Computed values

TbMo6S8 (space group R-3) by r2SCAN (remark: 4f moments left out) => magnetic moment per atom 0.00 μ_B/atom
Mg2VO3 (space group C2/m) by r²SCAN+U => shear elastic modulus 125 GPa, Young modulus 302 GPa
Fe5Pd (space group P4/nmm) by r2SCAN => mass per unit volume 8.63 g/cm³, E_compound − E_competing phases 1 meV per atom, cohesive energy per atom 4.62 eV per atom, density of states at the Fermi level 0.68 per eV per atom
Ag4WTe4 (space group P1) by r²SCAN+rVV10 => magnetic moment per atom 0.00 μ_B/atom
filled skutterudite SrFe4Sb12 by r2SCAN => bulk modulus K 62 GPa; vs experimental value: bulk modulus 91 GPa (filled skutterudite, 300 K, high-pressure synchrotron powder XRD)
FrHgSb (space group P6_3/mmc) by r²SCAN+rVV10 => atomic volume 40.7 A^3/atom
CrNi2Ga2 (space group Cmmm) by r2SCAN => maximum atomic magnetic moment μ_max 2.91 μB, magnetization 0.00 T, modulus of the electron spin polarization P(E_F) 0.00 %
CuGeC (space group P3) by r2SCAN => mass per unit volume 5.37 g/cm³, E_compound − E_competing phases 73 meV per atom, cohesive energy per atom 5.06 eV per atom
Fe2O2(OH)2·H2O (space group P2_1) by r²SCAN+U+rVV10 => mass per unit volume 3.86 g/cm³, E_compound − E_competing phases 32 meV per atom
Sr3C4Te (space group C2/m) by HSE06 => calculated direct band gap 2.67 eV
LaNiInRuO6 (space group P21) by r²SCAN+U => ΔH_f -2.03 eV per atom
Mn5Ir3 (space group Pbam) by r2SCAN => mass per unit volume 12.80 g/cm³, E_compound − E_competing phases 2 meV per atom, cohesive energy per atom 5.10 eV per atom, density of states at the Fermi level 0.42 per eV per atom